Simulation summary

* AlInSc2O6 [R3, no. 146], -2% biaxial strain in the (0001) plane: DFT (LDA) electron effective mass 0.47 m_e
* PbSb [P-6m2, no. 187]: DFT-PBEsol electronic density of states near the Fermi level (within about 0.2 eV) 0.550 states/eV per atom
* Ni3PtSi4 [R3, no. 146], -4.5% biaxial strain in the (0001) plane: DFT-PBEsol (remark: doubtful) first-shell Pt bond distance (max.) 2.858 angstrom
* Mg3S2Se [P-3m1, no. 164], -1% biaxial strain in the (11-20) plane: GW (G0W0@PBE) calculated band gap 3.23 eV
* Zr4VC5 [R-3m], +1.5% biaxial strain in the (0001) plane: PET-MAD-S 1.6 (machine-learned potential) energy difference ΔE with respect to the unstrained lattice 8.259 meV per atom, mean in-plane stress (negative in compression) 7.047 GPa
* Ge3Si [P-3m1], +0.8% uniaxial strain along [0001]: Tersoff (force field) energy difference ΔE with respect to the unstrained lattice 0.690 meV per atom, applied uniaxial stress (σ > 0 for tension) 1.258 GPa
* ZrAl3-type InPd3, started as I4/mmm (form 1): revPBE average volume per atom 16.9 Å^3/atom
* MoZn3N4 [Pmc2_1, no. 26]: WC average volume per atom 12.4 Å^3/atom; vs experimental value: MoZn3N4 (Pmn21): volume = 12.33 Å³/atom (295 K, diffraction)